First-principles data

β-uranium trioxide
functional: DFT-PBEsol
V/N: 15.2 Å^3/atom
expt.: UO3 (Pm-3m): volume 18.06 Å³/atom (diffraction)